DFT results

[PBEsol] tetragonal Y2ZrAs3 (I4/mmm), (110)-oriented surface, 5.6 Å thick film: surface energy γ = 0.77 J/m2
[rev-vdW-DF2] trigonal Ta3W2Mo (P3m1), (11-20)-oriented surface, 9.1 Å thick film (remark: doubtful: it includes the strain energy of another functional's geometry): surface energy γ = 3.07 J/m2
[r²SCAN] Sr2Mg2Sb3 (P-1), neutral Mg vacancy (site 2 of 2), 28-atom cell: average outward displacement of the defect's nearest neighbors = -0.032 Å, maximum host-atom displacement = 0.217 Å
[LDA] tetragonal Au5Ag4 (I4/mmm), Ga substituting for Au (GaAu) (next to 4 Ag and 8 Au), 1-in-15 replacement (remark: doubtful): density of states N(E) averaged over approximately EF ± 0.4 eV = 0.311 states/eV per atom
[r²SCAN] CaY2Te3 (P-3m1): cell length a = 4.414 Å, unit-cell edge length c = 10.75 Å, density = 5.498 g/cm^3, mean nearest-neighbor separation = 3.094 Å, minimum interatomic distance = 3.033 Å
[PBEsol] tetragonal CaPt2GaSn (P4/nmm), (101)-oriented surface, 7.9 Å thick film: work function Φ = 3.45 eV
[rigid-ion Morse (force field)] tetragonal tricalcium aluminate (Ca3Al2O6) (I4/mmm): average volume per atom = 11.5 Å³/atom [lab value: Ca3Al2O6 (Pm-3m): volume 13.43 Å³/atom (diffraction)]
[TM] Ta3TiC4 (I4/mmm), (100) surface, 11.0 Å film: work function Φ = 3.57 eV